{"compound": "Mo2Cr (110)", "space_group": "I4/mmm, no. 139", "system": "thickness t = 8.7 Å", "method": "DFT (PBE)", "remark": "doubtful", "electron work function [eV]": 4.61}
{"compound": "TiNbO4 (100)", "space_group": "I-4m2, no. 119", "system": "thickness t = 7.8 Å", "method": "revPBE", "electron work function [eV]": 3.54}
{"compound": "ordered Zr0.5Ti0.5Si (010)", "space_group": "Pmc21, no. 26", "system": "thickness t = 15.5 Å", "method": "DFT (PBEsol)", "electron work function [eV]": 3.51}
{"compound": "aluminium (311)", "system": "thickness t = 8.5 Å", "experiment": "Al (Fm-3m): work function 4.08 eV (approximate, electrode metal)", "method": "DFT (PBEsol)", "electron work function [eV]": 4.21}
{"compound": "C14 MgZn2 (10-10)", "system": "thickness t = 8.9 Å", "method": "DFT (LDA)", "electron work function [eV]": 3.58}
{"compound": "NaCl-type lanthanum monoselenide (110)", "system": "thickness t = 12.8 Å", "method": "r2SCAN+D3(BJ)", "electron work function [eV]": 2.25}
{"compound": "α-tungsten monoboride (110)", "system": "thickness t = 6.7 Å", "method": "DFT (r2SCAN)", "electron work function [eV]": 4.61}
{"compound": "ordered TiSi0.5Ge0.5 (010)", "space_group": "C2/m, no. 12", "system": "thickness t = 9.1 Å", "method": "DFT (PBEsol)", "electron work function [eV]": 4.12}
{"compound": "Ni2Cu3", "system": "(001) film, ~12 Å thick ({110} of the parent cubic lattice), outermost Cu replaced by Au", "method": "vdW-DF-C09", "electron work function [eV]": 5.24}
{"compound": "MnP-type nickel monogermanide (010)", "system": "thickness t = 3.5 Å", "method": "DFT (PBEsol)", "electron work function [eV]": 4.92}
{"compound": "LaGa2 (001)", "space_group": "Imma, no. 74", "system": "thickness t = 4.2 Å", "method": "DFT (r2SCAN)", "electron work function [eV]": 2.88}
{"compound": "NbWSe4", "space_group": "C2/m, no. 12", "system": "sheet, 1-layer-thick film", "method": "r2SCAN+rVV10", "electron work function [eV]": 5.51}
{"compound": "WMo4", "space_group": "Fmmm", "system": "(010) surface, 6.7 Å film", "method": "DFT (PBEsol)", "electron work function [eV]": 4.85}
{"compound": "PtFe3", "system": "(111) film, ≈8 Å thick, Pt → Pd substitution at the outermost Pt sites", "method": "DFT (r2SCAN)", "electron work function [eV]": 4.89}
{"compound": "CuAuSn (100)", "space_group": "I4/mmm, no. 139", "system": "thickness t = 8.1 Å", "method": "DFT (PBEsol)", "electron work function [eV]": 4.45}
{"compound": "molybdenum(IV) selenide", "system": "sheet", "method": "rSCAN", "electron work function [eV]": 5.30}
{"compound": "Pb3SiC2", "space_group": "P3m1", "system": "sheet, 2 layers", "method": "rev-vdW-DF2", "remark": "doubtful", "electron work function [eV]": 4.71}
{"compound": "ordered Sn0.5Ge0.5STe0.5Se0.5", "system": "sheet", "method": "DFT (r2SCAN)", "electron work function [eV]": 5.29}
{"compound": "hexagonal PtPb (11-20)", "system": "thickness t = 8.6 Å", "method": "DFT (PBE)", "electron work function [eV]": 4.12}
{"compound": "zinc-blende tantalum(IV) carbide (110)", "system": "thickness t = 10.2 Å", "experiment": "TaC (Fm-3m): work function 4.38 eV", "method": "DFT (r2SCAN)", "electron work function [eV]": 3.99}
{"compound": "ZrTe2", "space_group": "P-3m1", "system": "sheet, 3 layers", "method": "PBE+D3(BJ)", "electron work function [eV]": 4.89}
{"compound": "VAsBr", "space_group": "P3m1, no. 156", "system": "sheet, thickness of 3 layers", "method": "PBE+D3(BJ)", "remark": "doubtful", "electron work function [eV]": 3.81}
{"compound": "1T-TiSe2", "space_group": "P-3m1", "system": "sheet, 3 layers", "method": "DFT (r2SCAN)", "electron work function [eV]": 5.51}
{"compound": "PtNiSi2", "space_group": "Pmc21", "system": "(010) surface, 5.9 Å film", "method": "r2SCAN+SOC", "electron work function [eV]": 4.80}
{"compound": "rock-salt zirconium(III) nitride (001)", "space_group": "Fm-3m, no. 225", "system": "thickness t = 11.5 Å", "experiment": "ZrN (Fm-3m): work function 3.9 eV", "method": "DFT (PBE)", "electron work function [eV]": 2.32}
{"compound": "AgIn", "space_group": "P-6m2", "system": "(11-20) surface, 9.5 Å film", "method": "vdW-DF-cx", "electron work function [eV]": 3.91}
{"compound": "InSc2N3", "system": "(10-10) film, ~11 Å thick ({211} of the parent cubic lattice), outermost N replaced by Sb", "method": "PBE+rVV10L", "electron work function [eV]": 3.87}
{"compound": "L11 PtCu", "space_group": "R-3m", "system": "(10-10) surface, 4.7 Å film", "method": "vdW-DF-C09", "electron work function [eV]": 5.42}
{"compound": "MoPt2-type VNi2 (001)", "system": "thickness t = 7.5 Å", "method": "DFT (r2SCAN)", "electron work function [eV]": 4.94}
{"compound": "KCu3S2 (100)", "space_group": "C2/m, no. 12", "system": "thickness t = 6.6 Å", "method": "DFT (r2SCAN)", "electron work function [eV]": 3.27}
{"compound": "CoFe", "system": "(001) film, approx. thickness: 8 Å, orientation: {110} (parent cubic basis)", "method": "DFT (PBE)", "electron work function [eV]": 4.87}
{"compound": "SnGeSb2Se2Te3 (010)", "space_group": "Cm, no. 8", "system": "thickness t = 8.9 Å", "method": "rSCAN", "electron work function [eV]": 4.77}